DFT results

According to HSE06 hybrid DFT, cubic BAs (F-43m) (+2% biaxial strain in the (110) plane) has a calculated bandgap energy of 1.7 eV. Experimentally, unstrained BAs (cubic (zinc blende), F-43m) has a band gap of 1.82 eV (single crystal, 300 K, UV-visible absorption).
According to r2SCAN+rVV10, RuCu2Al (F-43m) has a volume of 12 Å3/atom.